- skutterudite LaRu4P12: vdW-DF2 bulk elastic modulus 122 GPa [expt.: bulk modulus 170 GPa (synchrotron powder XRD in diamond anvil cell to 10 GPa)]
- C3 Cr7 [Pnma]: r2SCAN0 volume 11.4 Å^3/atom [expt.: volume 9.63 Å³/atom (diffraction)]
- cubic perovskite CsCaCl3 [Pm-3m], at the r2SCAN+rVV10 geometry: r2SCAN0 calculated smallest direct band-gap energy E_g,dir 8.20 eV
- Cr2GaC [P63/mmc]: revPBE+D3 spin magnetic moment μ_S on the chromium atom 0.54 μ_B
- cubic Laves phase ZrCr2: HSEsol volume 17.3 Å^3/atom [expt.: volume 15.65 Å³/atom (diffraction)]
- monoclinic GaTe [C2/m]: r2SCANh cell parameter a 18.260 Å, b lattice parameter 4.090 Å, c-axis length 10.820 Å, β 107.77 degrees [expt.: a = 17.404, b = 4.077, c = 10.456 Å (on the paper's own axes)]
- Co1 Pt3 [Pm-3m]: optB88-vdW cell parameter a 3.888 Å [expt.: a = 3.84 Å (L1_2)]
- 9R-BaRuO3 [R-3m]: PBE+D3 (remark: the same as without the splitting, since it is a metal in PBE+D3) highest Γ-point phonon frequency including LO-TO splitting 632 cm⁻¹
- CdI2-type MnI2: revPBE+D3 (remark: D3 may have made this false) volume 31.2 Å^3/atom
- F3 Sb1 [Ama2]: RPBE volume 22.8 Å^3/atom [expt.: volume 16.76 Å³/atom (diffraction)]
- As3 Rh1 [Im-3]: OFR2 ΔH_f -0.49 eV/atom
- ZrO2 [P42/nmc]: r2SCANh volume 11.2 Å^3/atom [expt.: volume 11.16 Å³/atom (diffraction)]
- Ga1 N1 Ti2 [P6_3/mmc]: vdW-DF2 cell parameter a 3.083 Å, c-axis length 13.500 Å [expt.: a = 3, c = 13.3 Å]
- PrRu4P12 [Im-3]: LAK volume 15.8 Å^3/atom
- Ga3 Ge2 Nd3 O10 S3 [P-62c]: optB88-vdW volume 15.6 Å^3/atom
- SrGeO3 [Pm-3m]: vdW-DF2 G_iso 103 GPa, Young's modulus (isotropic average) 245 GPa, Poisson's ratio of a randomly oriented polycrystal 0.195, c11 236 GPa, c12 82.5 GPa, c13 82.5 GPa
- strontianite (SrCO3) [Pnma]: HSE06+D3, Reuss's bound, as under hydrostatic pressure bulk elastic modulus 63 GPa [expt.: bulk modulus 58 GPa (strontianite, diamond-anvil direct volume measurement)]
- Ba2 Eu1 O6 Sb1 [Fm-3m]: HSEsol net magnetization 0.60 μB/atom
- ScAlO3 perovskite [Pnma]: r2SCAN0 volume 9.1 Å^3/atom [expt.: volume 9.30 Å³/atom (293 K, diffraction)]
- ordoñezite (ZnSb2O6): BEEF-vdW ΔH_f -1.36 eV/atom
- sodium beta-alumina (NaAl11O17): GGA-PBEsol ΔH_f -3.01 eV/atom
- delta-AlO(OH) [Pmn2_1]: LAK c33 323 GPa, c44 145 GPa, c66 127 GPa
- tetragonal spinel Mn3O4: r2SCAN+U, harmonic (remark: with Born charges and ε∞ in PBEsol+U) highest Γ-point phonon frequency including LO-TO splitting 675 cm⁻¹
- HgCl [I4/mmm]: LAK cell parameter a 4.591 Å, c-axis length 11.162 Å [expt.: a = 4.478, c = 10.91 Å (diffraction)]
- GdRh [Pm-3m]: r2SCAN0 spin magnetic moment μ_S on the gadolinium atom 7.23 μ_B, spin magnetic moment μ_S on the rhodium atom 0.82 μ_B
- cubic Laves phase LaAl2 [Fd-3m]: revTPSS c33 151 GPa, c44 44.4 GPa, c66 44.4 GPa
- Fe1 Nd1 O3 [Pnma]: LDA volume 10.6 Å^3/atom [expt.: volume 11.82 Å³/atom (293 K, diffraction)]
- Ga5 Gd3 O12 [Ia-3d]: r2SCAN+D4 cell parameter a 12.343 Å [expt.: a = 12.384 Å (garnet, single crystal)]
- CuSiO3·H2O [R-3]: vdW-DF3-opt2 bulk elastic modulus 92 GPa
- rubidium-intercalated graphite (RbC8): rev-vdW-DF2 ΔH_f -0.05 eV/atom [expt.: formation enthalpy -48.5 kJ/mol (from graphite and excess metal)]
- Cr2 O4 Zn1 [Fd-3m]: SCAN spin magnetic moment μ_S on the chromium atom 2.38 μ_B
- orthorhombic KCN [Pmmn]: HSEsol calculated smallest direct band-gap energy E_g,dir 7.07 eV